Within optB88-vdW, HfTi2Li3 [P4/mmm] (remark: doubtful: it includes the strain energy of another functional's geometry) is found to have a formation enthalpy of 0.48 eV/atom.
Within HSE06, InGaAlBSb4 [I-4] is found to have a calculated minimum direct band gap of 1.019 eV.
Within PBEsol, Ba3PbSbSe2Br [Immm] is found to have a bulk modulus of 36 GPa.
Within PBEsol, Sc4SbS4 [I4/m] (on the lattice of Sc4AsS4) is found to have a ρab (phonon-limited, 300 K) of 35.43 μΩ·cm, a phonon-limited resistivity along the c axis at 300 K of 26.21 μΩ·cm, an electron-phonon interaction constant lambda of 0.237 and an average distance an electron travels between collisions at 300 K of 9.652 nm.
Within LDA, Pt6CdAg3 [Pm] (+2.25% biaxial strain in the (010) plane) is found to have a calculated Eg of 0.00 eV.
Within WC, LuMn2Sb2 [P-3m1] is found to have a density of electronic states g(E) within roughly 0.2 eV on either side of the Fermi level of 0.686 states/eV per atom and a maximum spin magnetic moment on a single atom of 3.385 μB.
ordered Ba0.5Sr0.5Cu2 [Immm] was studied in r2SCAN, where its lowest optical phonon frequency at Γ (imaginary shown as negative) equals 61.97 cm⁻¹.
Ga3Al2Bi3Sb2 [C2] (+2.4% (001) biaxial strain, out-of-plane dimension fixed) was studied in HSE06, where its calculated Eg equals 0.00 eV.
Within HSE06, Li3SbSe4 [I-42m] is found to have a volume of 25.3 Å^3/atom.
Within SevenNet-0 (machine-learned potential), GaNbF6 [Fm-3m] is found to have a C11 of 29.27 GPa, a C12 of 11.07 GPa and a C44 of -0.50 GPa.
PdNi2Ga [P4/mmm] (-0.8% biaxial strain in the (110) plane) was studied in HSE06 (remark: doubtful: it relaxed to a cell whose proportions differ from the given one's by over 8%), where its lowest optical phonon frequency at Γ (imaginary shown as negative) equals 114.5 cm⁻¹.
Within SevenNet-0 (machine-learned potential), Ge2BiSbSe5 [Cm] (+1% [100] uniaxial strain, lateral dimensions fixed) is found to have a lowest optical phonon frequency at Γ (imaginary shown as negative) of -81.97 cm⁻¹.
Within PBEsol+DMFT, MnCo2Ni2 [C2/m] is found to have a maximum dynamically screened moment of a d shell in the paramagnetic state of 2.627 μB and a largest unscreened (instantaneous) d-shell local moment of 3.076 μB.
Within HSE06, RbK2I3 [P-3m1] is found to have a formation enthalpy of -1.69 eV/atom.
Within vdW-DF3-opt1, Nb5Ni [Cmmm] is found to have a volume of 16.4 Å^3/atom. Measurements on Nb5Ni (Fd-3m) find a volume of 16.44 Å³/atom (diffraction).
CaMgPCl [R-3m] was studied in rVV10, where its volume equals 23.7 Å^3/atom.
LiGaSbH [P3m1] was studied in TASK, where its me* equals 0.29 mₑ.
Within r2SCAN, BaMg3S4 [P63/mmc] is found to have a density of 3.389 g/cm^3, an average nearest-neighbor distance of 2.700 Å, an a of 3.853 Å, a cell length c of 25.80 Å and a mean first-shell distance at the S site of 2.657 Å.
MgHg3S2Te2 [R3m] (+2% (0001) biaxial strain, out-of-plane dimension fixed) was studied in PBEsol+D3(BJ), where its total energy per atom referenced to zero strain equals 7.387 meV/atom and its mean in-plane stress σ∥ (positive = tensile) equals 2.072 GPa.
Mg2SnSiN4 [I-42m] (-3% uniaxial strain along [100]) was studied in PBEsol+D3(BJ), where its calculated Eg equals 1.39 eV.
Within PBEsol, CsRbAl2S4 [C2] is found to have a formation enthalpy of -1.33 eV/atom.
Within SCAN, β-Sn is found to have a density of electronic states g(E) within roughly 0.2 eV on either side of the Fermi level of 0.452 states/eV per atom and an average Fermi velocity of 13.33 10⁵ m/s.
Al3P2As [Imm2] (+1.6% isotropic strain within the (001) plane) was studied in PET-OMAD-S (machine-learned potential), where its total energy per atom referenced to zero strain equals 3.641 meV/atom and its mean in-plane stress σ∥ (positive = tensile) equals 1.700 GPa.
pyrite-type ZnO2 (+3% (001) biaxial strain, out-of-plane dimension fixed) was studied in PBEsol, where its total energy per atom referenced to zero strain equals 17.35 meV/atom and its mean in-plane stress σ∥ (positive = tensile) equals 8.795 GPa.